Computed values

Q: What does the RPA on the volume (on r2SCAN's orbitals) give for Rb₃AgO (rubidium silver oxide) (P6₃/mmc)?
A: The volume in the random-phase approximation is 35.33 Å^3/atom.

Q: What does the RPA on the volume (on r2SCAN's orbitals) give for Ag₂TaSbO₆ (C2/m)?
A: The volume in the random-phase approximation is 14.18 Å^3/atom.

Task: estimate the the RPA on the volume (on r2SCAN's orbitals) result for monoclinic argentic oxide.
Answer: volume in the random-phase approximation 13.50 Å^3/atom
Experimentally, it has a volume of 13.33 Å³/atom (diffraction).

Q: What does the RPA on the volume (on r2SCAN's orbitals) give for intermetallic Ru₂Be₁₇ (R-3m)?
A: The volume in the random-phase approximation is 8.58 Å^3/atom.

Q: What does the RPA on the volume (on r2SCAN's orbitals) give for Fr₅InTe₄ (francium indium telluride) (I222)?
A: The volume in the random-phase approximation is 56.94 Å^3/atom.

Task: estimate the the RPA on the volume (on r2SCAN's orbitals) result for MgSO₃·5H₂O (P-1).
Answer: volume in the random-phase approximation 8.67 Å^3/atom

Task: estimate the the RPA on the volume (on r2SCAN's orbitals) result for Tl5Te2I (I4/mcm).
Answer: volume in the random-phase approximation 34.62 Å^3/atom

Q: What does the RPA on the volume (on r2SCAN's orbitals) give for NaV₃O₆ (sodium vanadium oxide) (P6₃/m)?
A: The volume in the random-phase approximation is 10.63 Å^3/atom.

Task: estimate the the RPA on the volume (on r2SCAN's orbitals) result for FeCo8Ir3B4 (Pm).
Answer: volume in the random-phase approximation 10.30 Å^3/atom

Task: estimate the the RPA on the volume (on r2SCAN's orbitals) result for pucherite (bismuth vanadium tetraoxide).
Answer: volume in the random-phase approximation 13.42 Å^3/atom
In experiments on it, the volume is 13.46 Å³/atom (diffraction).

Q: What does the RPA on the volume (on r2SCAN's orbitals) give for BaSc₂O₄ (barium scandium oxide) (Fd-3m)?
A: The volume in the random-phase approximation is 15.09 Å^3/atom.
In experiments on BaSc2O4 (C2/c), the volume is 14.01 Å³/atom (diffraction).

Task: estimate the the RPA on the volume (on r2SCAN's orbitals) result for SrCdHf₂O₆ (strontium cadmium hafnium oxide) (Pmn2₁).
Answer: volume in the random-phase approximation 12.94 Å^3/atom

Q: What does the RPA on the volume (on r2SCAN's orbitals) give for PuCmFe₄ (R-3m)?
A: The volume in the random-phase approximation is 16.07 Å^3/atom.

Q: What does the RPA on the volume (on r2SCAN's orbitals) give for Sr₃O(OH)₄ (P-3m1)?
A: The volume in the random-phase approximation is 13.80 Å^3/atom.

Task: estimate the the RPA on the volume (on r2SCAN's orbitals) result for Cs₆Te₂S (I4/mmm).
Answer: volume in the random-phase approximation 52.95 Å^3/atom

Q: What does the RPA on the volume (on r2SCAN's orbitals) give for CoO(OH) (Pmn21)?
A: The volume in the random-phase approximation is 6.98 Å^3/atom.
Measurements on CoO(OH) (P63/mmc) find a volume of 7.77 Å³/atom (diffraction).

Task: estimate the the RPA on the volume (on r2SCAN's orbitals) result for MgCO3·5H2O (P-1).
Answer: volume in the random-phase approximation 8.14 Å^3/atom

Task: estimate the the RPA on the volume (on r2SCAN's orbitals) result for AgZnGaSe3 (Cm).
Answer: volume in the random-phase approximation 23.99 Å^3/atom

Task: estimate the the RPA on the volume (on PBEsol's orbitals) result for Na₄MgWO₆ (sodium magnesium tungsten oxide) (P-1).
Answer: volume in the random-phase approximation 11.41 Å^3/atom

Q: What does the RPA on the volume (on r2SCAN's orbitals) give for B1 thorium(IV) carbide?
A: The volume in the random-phase approximation is 19.33 Å^3/atom.

Task: estimate the the RPA on the volume (on r2SCAN's orbitals) result for Sr₂Th₄H₁₃ (strontium thorium hydride) (P3m1).
Answer: volume in the random-phase approximation 13.23 Å^3/atom

Task: estimate the the RPA on the volume (on r2SCAN's orbitals) result for Ru3Si (P4/mmm).
Answer: volume in the random-phase approximation 13.14 Å^3/atom